Calculated properties

[evGW0] ZnGeAsP (I2_12_12_1): calculated bandgap = 1.74 eV
[r2SCAN] TaBSe (R-3m): calculated bandgap = 0.00 eV
[r2SCAN] CsBaBi2 (C2/m): calculated bandgap = 0.00 eV
[HSE06] Sc2Zr2O7 (Fd-3m): calculated bandgap = 3.29 eV
[optB86b-vdW] AuSb2 (Pa-3): calculated bandgap = 0.00 eV [observed: band gap 0 eV (a metal, no gap)]
[HSE06] CaTiF6 (Fm-3m): calculated bandgap = 7.08 eV
[HSEsol] MgSnO3 (R3c): calculated bandgap = 4.34 eV [observed: MgSnO3 (phase not stated): optical gap 3.38 eV (film, direct allowed, spray-deposited from 1:1 Mg:Sn solution, annealed at 500 C, Tauc plot)]
[r2SCAN] NdInO3 perovskite (remark: 4f levels left out): calculated bandgap = 3.41 eV [observed: band gap 4.13 eV (orthorhombic perovskite, ceramic, diffuse reflectance spectroscopy)]